First-principles data

Calculations on Hf$_{2}$S$_{3}$Se (Cm) with MACE-MPA-0+D3(BJ) (machine-learned potential) (remark: doubtful: it relaxed to a cell whose proportions differ from the given one's by over 8%) yield a volume of 25 Å³ per atom.
With PET-MAD-S 1.6 (machine-learned potential), we obtain for dicalcium stannate (Pbam) (+2% isotropic strain within the (100) plane) a volume of 13 Å³ per atom. Experiment gives unstrained Ca2SnO4 (Pbam) a volume of 13.02 Å³/atom (diffraction).
With HSE06 hybrid DFT, we obtain for Al$_{3}$PAs$_{2}$ (P$\bar{3}$m1) a volume of 17 Å³ per atom.
Calculations on Co4PtNiAl2 (Cmmm) with MACE-MPA-0 (machine-learned potential) yield a volume of 12 Å³ per atom.
Calculations on the calcium lead chloride Ca$_{2}$PbCl$_{6}$ (P$\bar{3}$1m) (+0.75% isotropic strain within the (0001) plane) with r²SCAN+D3(BJ) yield a volume of 29 Å³ per atom.
With MACE-MPA-0 (machine-learned potential), we obtain for strontium metatantalate (P4/mmm) a volume of 14 Å³ per atom. Experimentally, SrTa2O6 (Pnma) has a volume of 13.12 Å³/atom (diffraction).
Calculations on the vanadium boride V$_{3}$B$_{4}$ (Immm) (4 GPa) with PET-OMAD-S (machine-learned potential) yield a volume of 8 Å³ per atom. As measured, V3B4 (Immm) at ambient pressure has a volume of 8.52 Å³/atom (diffraction).
With PET-OMat-S (machine-learned potential), we obtain for W$_{3}$Ti$_{2}$Si$_{2}$C$_{7}$ (R3m) a volume of 12 Å³ per atom.
Calculations on Sn$_{3}$Cd$_{2}$SeTe$_{4}$ (R3m) with PET-MAD-S 1.6 (machine-learned potential) yield a volume of 30 Å³ per atom.
Calculations on Rb2CaHgF6 (Fm-3m) with r2SCAN meta-GGA yield a volume of 18 Å³ per atom.
With HSE06 hybrid DFT, we obtain for rhombohedral aluminium carbide a volume of 11 Å³ per atom. Experiment gives Al4C3 (R-3m) a volume of 11.42 Å³/atom (diffraction).
With GGA-PBEsol, we obtain for Cr$_{3}$As$_{2}$O$_{8}$ (P$\bar{1}$) (remark: not the ground state) a volume of 13 Å³ per atom.
Calculations on Cu$_{4}$ZnCdGe$_{2}$S$_{2}$Se$_{6}$ (Cm) (3 GPa) with GGA-PBEsol yield a volume of 20 Å³ per atom.
Calculations on RuNi2Pt2Pd (I4mm) with r2SCAN meta-GGA (remark: doubtful) yield a volume of 13 Å³ per atom.
With r2SCAN meta-GGA, we obtain for the Nb-Ru compound Nb$_{11}$Ru (Immm) (+3% axial strain in the [010] direction) a volume of 18 Å³ per atom.
With r2SCAN meta-GGA, we obtain for Ti2Co8Zn3InGa2 (I4/mmm) a volume of 12 Å³ per atom.